Crystal & Space group & experimental value & Theory & Remark & Maximum zone-center phonon frequency (no LO-TO splitting) [cm⁻¹] \\
\hline
Ga & R$\bar{3}$m & Ga (Cmce): highest zone-centre phonon = 246 cm⁻¹ (Raman scattering) & r2SCAN meta-GGA & without LO-TO splitting & 284 \\